[r2SCAN+rVV10] Sc4Ge4NO2F27 (No. 1): volume = 15.2 Å³/atom
[DFT (r2SCAN)] Ti3CrAl2N2 (No. 194): volume = 12.7 Å³/atom
[HSE06+D3] CmPS3 (No. 2): volume = 23.2 Å³/atom
[DFT (r2SCAN)] AlTi2N3 (No. 156): volume = 9.8 Å³/atom
[r2SCAN+rVV10] rhombohedral HoOF: volume = 12.6 Å³/atom
[DFT (r2SCAN)] ZrFeSi (No. 62): volume = 15.4 Å³/atom
[DFT (r2SCAN)] Cs2CuNbS4 (No. 44): volume = 31.1 Å³/atom
[DFT (r2SCAN)] Cr2GaGe (No. 65): volume = 16.4 Å³/atom
[DFT (r2SCAN)] Li8Sr4Fe4Al4As11P (No. 35): volume = 19.4 Å³/atom
[DFT (r2SCAN)] MnFeAl2 (P4/mmm), no spin: volume = 11.8 Å³/atom
[DFT (r2SCAN)] HfNbSi2 (No. 14), spin polarization neglected: volume = 16.4 Å³/atom
[DFT (r2SCAN)] MgInAlO4 (No. 91): volume = 10.8 Å³/atom
[r2SCAN+rVV10] SrB2O3F2 (No. 157), spin polarization neglected: volume = 9.7 Å³/atom
[hybrid DFT (HSE06)] CuAlS2 (No. 33): volume = 18.7 Å³/atom; vs lab value: CuAlS2 (I-42d): volume 18.57 Å³/atom (diffraction)
[r2SCAN+rVV10] ScInHfS5 (No. 15): volume = 22.8 Å³/atom
[r2SCAN+rVV10] YRhOsS5 (No. 12): volume = 17.7 Å³/atom
[r2SCAN+U] MgNiZrO4 (P2): volume = 10.8 Å³/atom
[DFT (r2SCAN)] Ga2IrO6 (No. 149): volume = 10.1 Å³/atom
[DFT-PBEsol] BaCo3N2 (No. 164): volume = 16.0 Å³/atom
[r2SCAN+U] SrMnSO6 (P312): volume = 11.7 Å³/atom
[r2SCAN+U] pyrochlore WO3: volume = 16.8 Å³/atom; vs lab value: WO3 (P21/c): volume 13.24 Å³/atom (diffraction)
[DFT (r2SCAN)] Na4Mg4Pb3 (I-4m2): volume = 25.9 Å³/atom
[DFT (r2SCAN)] Rb2LiNbO4 (No. 36): volume = 18.5 Å³/atom
[DFT (r2SCAN)] BN (No. 216): volume = 5.9 Å³/atom; vs lab value: volume 5.91 Å³/atom (diffraction)